First-principles data

Formula, Space group, System, measured, Functional, Average volume per atom [Å³ per atom]
Al5 Ge1 Ni6, Cmmm, -, -, r²SCAN, 12
CaZrN2, I41/amd, -, -, GGA-PBEsol, 13
In2GeS, Fdd2, -, -, PET-OMat-S (machine-learned potential), 29
Ca3CdO, Pm-3m, -, -, PET-OMat-S (machine-learned potential), 24
BaNiO3-type BaTiSe3, -, -, -, GGA-PBEsol, 25
antiperovskite Sc3InN, Pm-3m, at 4.5 GPa, Sc3InN (Pm-3m) at ambient pressure: volume = 17.60 Å³/atom (diffraction), DFT-LDA, 16
RhSbS, Pmn21, +0.75% uniaxial strain along [100], -, GGA-PBEsol, 19
C28H26Si2, P-1, -, "volume = 11.02 Å³/atom (296 K, diffraction)", r2SCAN+D3(BJ), 10
Co21B6Sn2, Fm-3m, -, -, MACE-MPA-0 (machine-learned potential), 10
As2 In4 P1 Sb1, P-4m2, -, -, MACE-MPA-0 (machine-learned potential), 30
Ag1 Lu1 Se1 Te1, P2/m, -, -, SCAN+rVV10, 25
Ge4 Ir2 Ni1 Pt1, Pm, -, -, r²SCAN, 15
Cd5 Hg2 S4 Se3, R3m, -, -, GGA-PBEsol, 26
In1 S3 Y4, I4/mmm, -, -, vdW-DF3-opt1, 23
Nb1 Rh2, I4/mmm, -, -, MACE-MPA-0 (machine-learned potential), 16
Hg3 S1 Te2, Imm2, -, -, r²SCAN, 32